Crystal; Symmetry; Functional; Result; experimental value
CdI2-type TiCl2; P-3m1; SCAN; "cell parameter a 3.619 angstrom; c-axis length 6.069 angstrom"; a = 3.56 Å
yellow-phase CsPbI3; -; B3LYP; "cell parameter a 11.335 angstrom; cell parameter along the b axis 4.960 angstrom; c-axis length 18.365 angstrom"; a = 8.864, b = 12.484, c = 8.578 Å (295 K, diffraction, on the paper's own axes)
C15 CsBi2; -; HSEsol; cell parameter a 9.617 angstrom; a = 9.746 Å (C15)
orthorhombic Cu2CdGeS4; -; PBE; "cell parameter a 7.772 angstrom; cell parameter along the b axis 6.616 angstrom; c-axis length 6.352 angstrom"; a = 7.702, b = 6.549, c = 6.293 Å (orthorhombic wurtzite-like, diffraction, on the paper's own axes)